Calculated properties

- C1 Hf1 N2 Zr2 (I4mm): PET-OMAD-S (machine-learned potential) elastic tensor component C44 120.4 GPa, isotropic Poisson ratio (VRH) 0.236, aggregate compressional wave velocity VP 6.867 km s⁻¹, vt (polycrystal) 4.039 km s⁻¹, θD from elastic constants 583.0 K
- In2AlNP2 (I-4m2), on the lattice of In2AlNAs2: HSE06 computed direct band gap 0.580 eV
- Hf3MoW2N6 (hafnium molybdenum tungsten nitride) (R32): PBEsol (remark: doubtful: the cell and its end members may not have kept one structure) mixing energy relative to HfWN2 and HfMoN2 in the P-6m2 structure -5.433 meV atom⁻¹
- CaCuF6 (R-3), +0.8% biaxial strain in the (0001) plane: HSE06 maximum site-projected spin moment 0.579 μB
- S1 Se3 Sn4 (Pmmm): LDA computed electronic band gap 0.00 eV; vs lab value: S1 Se3 Sn4 (alloy, Pnma): band gap = 0.94 eV (300 K)
- intermetallic TaNi2Cu (I-4m2), on the lattice of ZrNi2Cu: r2SCAN+rVV10 net spin moment 0.11 Bohr magnetons per atom
- C2 Si1 Ti1 (P3m1): r2SCAN atomic volume 11.7 Å^3/atom
- Ga3 N1 P1 Sb1 (P3m1): PBEsol (remark: without LO-TO splitting) highest optical phonon frequency at Γ 559 1/cm